| Formula | Space group | Theory | Cell volume per atom [Å3/atom] | experiment |
|---|---|---|---|---|
| GeSi₂Te₃ | R3m | optB86b-vdW | 27 | - |
| ZnAlN | P1 | r2SCAN | 12 | - |
| LiBe4H3(BH4)6 | P-4 | r2SCAN | 9 | - |
| inverse spinel magnesium indium sulfide | Imma | r2SCAN | 22 | MgIn2S4 (Fd-3m): volume = 21.80 Å³/atom (diffraction) |